Crystal & Symmetry & Method & Mean atomic volume [A^3/atom] & experiment \\
\hline
BaSb₂O₆ & P3̄1m, #162 & HSE06 hybrid DFT & 15.8 & volume = 15.59 Å³/atom (294 K, diffraction) \\